Simulation summary

- SrLa2HfO6 (R-3): DD-RSH-CAM calculated lowest direct bandgap 6.937 eV
- Pb<sub>2</sub>HgSSe<sub>2</sub> (I4mm): PET-OMAD-S (machine-learned potential) modulus of rigidity (Hill average) 18.40 GPa, Young's modulus E in the Hill approximation 49.62 GPa, stiffness matrix element C11 76.08 GPa, stiffness matrix element C12 46.81 GPa, stiffness matrix element C13 36.52 GPa, stiffness matrix element C33 99.33 GPa
- LiYbS<sub>2</sub> (R-3m): BEEF-vdW stiffness matrix element C13 23.50 GPa, stiffness matrix element C33 87.05 GPa, stiffness matrix element C44 22.64 GPa, Poisson's ratio (Voigt–Reuss–Hill average) 0.247, longitudinal wave velocity of the polycrystalline aggregate 4.348 km s⁻¹, transverse sound velocity v<sub>t</sub> of the polycrystalline aggregate 2.522 km s⁻¹
- chalcopyrite AgAlSe<sub>2</sub> (I-42d), uniaxial strain ε = -0.8% along [110]: r2SCAN0 calculated lowest direct bandgap 3.290 eV, median optical transition energy 7.595 eV; vs lab value: unstrained AgAlSe2 (I-42d): band gap = 2.7 eV (powder, diffuse reflectance)
- ordered In<sub>0.75</sub>Al<sub>0.25</sub>Sb (Amm2): r2SCAN energy difference ΔE with respect to the I-42m ordered configuration 7.729 meV atom⁻¹
- Sc<sub>2</sub>HfZr<sub>2</sub>Co<sub>2</sub> (P1), uniaxial strain ε = -2% along [100]: PET-OMat-S (machine-learned potential) average volume per atom 19.4 Å^3/atom
- CP2OSe2 (P212121): Hartree-Fock median optical transition energy 10.76 eV
- SnZrS<sub>2</sub>Se<sub>2</sub>, 2D sheet: HSEsol (remark: doubtful) WF 6.29 eV